Computed values

compound  symmetry  case  experiment  theory  result
Ga1 I1 Te1  Pnnm  -  -  r²SCAN+D4, averaged at 300 K  ⟨mh*⟩ 0.87 m_0
C1 Li1 N1 S1  Pmn21  -  -  r²SCAN, for one domain at 0 K  absolute value of the piezoelectric charge constant d33 along the c axis 1.2 pC/N
Ac1 K1 Nb2 O7  Cmc21  -  -  r2SCAN  total magnetic moment per atom 0.00 μB/atom
H6 Li2 Pt1  Fm-3m  -  -  r2SCAN  formation energy from the elements -0.42 eV per atom
H1 Mg1 Rh1  P4/mmm  -  -  PBEsol  300 K nanowire resistivity for a square cross section 8 nm on a side 7.9 μΩ cm
LaVGe3  P63/mmc  -  -  r²SCAN+rVV10  current spin polarisation (positive for majority spin) 0.0 %; rms group velocity of electrons at the Fermi energy 1.92 10⁵ m/s; ωp,min over all directions 0.64 eV; electron mean free path–resistivity product λρ_0 202.2 10⁻¹⁶ Ω m²; resistivity times electron mean free path along the axis where the product is smallest 176.6 10⁻¹⁶ Ω m²; product of bulk resistivity and mean free path along the least favourable axis 284.5 10⁻¹⁶ Ω m²
Ge2 Nb2 Ti1  Cmmm  -  -  r2SCAN  atomic volume 16.4 Å^3/atom
Li1 Si1 Y1  P-6m2  -  -  r2SCAN  atomic volume 19.7 Å^3/atom
PbInI5  P4/n  -  -  HSE06  calculated bandgap 2.32 eV
Hg1 Li2 O2  I4/mmm  -  -  r²SCAN, of the electrons alone, at long wavelengths  RI 1.833; double refraction 0.279
N5 Sc3 Ti2  R-3m  -  -  r²SCAN, from the optical spectrum  Drude plasma frequency 4.68 eV
Mg1 Rh1 Sb1  F-43m  -  -  isotropic Eliashberg theory in r²SCAN  isotropic Migdal–Eliashberg critical temperature 1.0 K
C2 K2 Mg1 O6  R-3m  temperature: 300  -  Boltzmann equation in PET-MAD (on a structure that the potential relaxed and DFT didn't)  average phonon thermal conductivity at 300 K from Boltzmann transport with an ML potential 2.40 W/(m·K); largest eigenvalue of the κl tensor at 300 K (MLIP + BTE) 2.70 W/(m·K); smallest principal value of the MLIP-based BTE lattice thermal conductivity tensor at 300 K 1.60 W/(m·K); MLIP-based Boltzmann-transport lattice thermal conductivity anisotropy (highest/lowest direction) at 300 K 1.75; average lattice thermal conductivity without isotope scattering at 300 K from the Boltzmann transport equation with a machine-learned interatomic potential 2.40 W/(m·K); phonon ⟨Γ/ω⟩ at 300 K (MLIP, BTE) 4.3 %
F5 Hg2 O1 Ta1  P1  -  -  r²SCAN+rVV10  calculated minimum direct energy gap 3.55 eV
Ca3 Cd2  P4/mbm  -  -  PBE  formation energy from the elements -0.29 eV per atom
La1 Li1 S4 Si1  Ama2  -  band gap = 3.71 eV  HSE06  calculated minimum direct energy gap 3.55 eV